DFT results

1. tongbaite (chrome carbide): revPBE elastic constant C33 476 GPa, elastic constant C44 228 GPa, elastic constant C66 233 GPa
2. Hg7InS6Cl5 (P-1): revPBE (remark: it relaxed far from the starting structure) lattice constant a 8.117 Å, lattice constant b 11.817 Å, lattice constant c 14.754 Å, cell angle α 112.67 degrees, cell angle β 110.01 degrees, cell angle γ 86.14 degrees
3. rock-salt sodium fluoride (Fm3̄m), on the r2SCAN structure: r2SCAN with independent particles and G0W0's gap, at 589 nm refractive index 1.29, birefringence 0.000; vs experimental value: refractive index = 1.32 (visible spectrum)
4. FeAl2O4 (Fd-3m): optB86b-vdW elastic constant C33 238 GPa, elastic constant C44 106 GPa, elastic constant C66 106 GPa; vs experimental value: C44 = 133.5 GPa (single crystal, MHz ultrasonics)
5. corundum-type Mg₄Nb₂O₉: r2SCANh static dielectric constant 12.9; vs experimental value: static permittivity = 11 (ceramic, microwave frequency)
6. Ca2CuO3 (Immm): optB86b-vdW longitudinal speed of sound 7.01 km/s, transverse speed of sound 3.97 km/s, Debye temperature 557 K; vs experimental value: Debye temperature = 513 K (polycrystal, calorimetric, heat capacity fit)
7. Li2SiO3 (Cmc21): LDA formation energy -2.83 eV/atom; vs experimental value: formation enthalpy = -1648.1 kJ/mol (298 K)
8. rock-salt LaSb (Fm-3m): r2SCAN+rVV10, corrected for spin-orbit coupling formation energy -1.52 eV/atom; vs experimental value: formation enthalpy = -70.8 kcal/mol (NaCl type)
9. tetragonal cerium dicarbide: r2SCAN+D3 volume 15.2 Å³/atom; vs experimental value: volume = 16.21 Å³/atom (diffraction)
10. half-Heusler niobium iron antimonide: PBE+U lattice constant a 5.947 Å; vs experimental value: a = 5.953 Å (polycrystal, X-ray diffraction)
11. LuNi2B2C (I4/mmm): revPBE+D3 longitudinal speed of sound 5.92 km/s, transverse speed of sound 3.01 km/s, Debye temperature 454 K; vs experimental value: Debye temperature = 409 K (single crystal, 77 K, from elastic constants, from ultrasonic single-crystal elastic constants)
12. rutile tin dioxide: HSE06 calculated least direct gap 2.94 eV; vs experimental value: band gap = 3.6 eV (tetragonal)
13. CsSbS₂ (P2₁/c): r2SCAN+rVV10 cohesive energy 3.32 eV per atom
14. L21 Ni₂NbGa: PBE lattice constant a 5.991 Å; vs experimental value: a = 5.956 Å (experimental value quoted from Waki et al.)
15. KY(TeO3)2 (Pnma): r2SCAN+D4 formation energy -2.07 eV/atom
16. cubic europium(II) fluoride: vdW-DF2 elastic constant C33 108 GPa, elastic constant C44 26.8 GPa, elastic constant C66 26.8 GPa; vs experimental value: C44 = 29.91 GPa (single crystal)
17. LiGdF4 (I41/a): HSE06 lattice constant a 5.225 Å, lattice constant c 11.006 Å
18. Ag2PdO2 (Immm): HSE06+D3 calculated least direct gap 2.33 eV
19. KAsSe2 (Cc): revPBE+D3 volume 29.1 Å³/atom; vs experimental value: KAsSe2 (P1): volume = 30.79 Å³/atom (diffraction)
20. siderite (iron carbonate): PET-OMATPES (a learned potential that was trained on r2SCAN), at its own relaxed structure and not DFT's formation energy -1.40 eV/atom; vs experimental value: formation enthalpy = -740.57 kJ/mol (siderite, 298 K)
21. Ni3(BO3)2 (Pnnm): revPBE+D3 (remark: D3 may have made this false) electronic permittivity 6.17
22. SbSeI (Pnma): rVV10 lattice constant a 8.854 Å, lattice constant b 4.212 Å, lattice constant c 10.683 Å; vs experimental value: a = 8.708, b = 4.131, c = 10.422 Å (on the paper's own axes)
23. cubic perovskite potassium manganese fluoride: revTPSS formation energy -2.54 eV/atom
24. fcc Ca (Fm-3m): PBEsol, at 300 K with vibrations, on the crystal relaxed again in that volume 41.4 Å³/atom; vs experimental value: volume = 43.93 Å³/atom (298 K, diffraction)